Simulation summary

Zn4Se2STe (space group Pm); PBEsol; average volume per atom: 23 A^3/atom
ordered Sn₀.₂Si₀.₂Ge₀.₆ (space group C2/m, monoclinic); PET-OMAD-S (machine-learned potential); average volume per atom: 24 A^3/atom
Ca1 Ga1 Rh2 Si1 (space group I4mm, tetragonal); HSE06; average volume per atom: 17 A^3/atom
ordered Cd₀.₇₅Zn₀.₂₅S (space group R3m, rhombohedral); Stillinger-Weber (force field); average volume per atom: 23 A^3/atom
Ge1 I2 Sr4 Te1 (space group P2/m, monoclinic); HISS; average volume per atom: 39 A^3/atom
CsRbCa2Bi2 (space group P4mm); TPSS; average volume per atom: 45 A^3/atom
Ca1 Ge2 Pt1 Si1 (space group I4mm, tetragonal), (110)-plane biaxial strain: -1.2%; SCAN+rVV10; average volume per atom: 18 A^3/atom
Au1 Pd2 Sc2 Zn1 (space group Amm2, orthorhombic); PBEsol; average volume per atom: 17 A^3/atom
ordered Rb₀.₅Li₀.₅I (space group Immm, orthorhombic); r2SCAN; average volume per atom: 40 A^3/atom
S1 Zn1 (space group P6₃mc, hexagonal), P = 10 GPa; SevenNet-0 (machine-learned potential); average volume per atom: 18 A^3/atom [measured: S1 Zn1 (16-layer polytype, P63mc) at ambient pressure: volume 19.78 Å³/atom (diffraction)]
AcInF6 (space group R-3m), at 8 GPa; r²SCAN+D3(BJ)-ATM+SOC; average volume per atom: 13 A^3/atom
ordered In₀.₈Ga₀.₂P₀.₈As₀.₂ (space group I4̄m2, tetragonal), P = 1 GPa; HISS; average volume per atom: 24 A^3/atom
Cs1 F6 Li1 Pt1 (space group P312, trigonal); PET-OMAD-S (machine-learned potential); average volume per atom: 18 A^3/atom
Ge4 Si2 Ta3 (space group C222, orthorhombic); AM05; average volume per atom: 15 A^3/atom
S7 Sn3 Te1 Ti1 (space group P3m1, trigonal); r²SCAN+D3(BJ); average volume per atom: 23 A^3/atom
La2Pd2SiAs (space group P-6m2), at 2 GPa; HSE06; average volume per atom: 22 A^3/atom
ordered RbI₀.₅Cl₀.₅ (space group Amm2, orthorhombic); r²SCAN+rVV10; average volume per atom: 41 A^3/atom
Cu2 In2 Mg1 S5 (space group Cm, monoclinic); PET-OMat-S (machine-learned potential); average volume per atom: 22 A^3/atom
Be1 Cu2 F8 Mg1 (space group P1̄, triclinic); HISS; average volume per atom: 10 A^3/atom
In1 Pt2 Ti1 (space group P4/mmm, tetragonal); PET-MAD-S 1.6 (machine-learned potential); average volume per atom: 17 A^3/atom
Hg1 Pb1 Se3 Sn1 (space group P3m1, trigonal); PET-MAD-S 1.6 (machine-learned potential); average volume per atom: 27 A^3/atom
ordered Ba₀.₅Ca₀.₅Ge₂O₅ (space group P1, triclinic); PBEsol; average volume per atom: 12 A^3/atom
Co2 Ge2 Zr1 (space group I4/mmm, tetragonal), (110)-plane biaxial strain: -1.6%; LDA; average volume per atom: 13 A^3/atom
Au1 Cu3 Mg4 (space group P4/mmm, tetragonal); r²SCAN+SOC; average volume per atom: 16 A^3/atom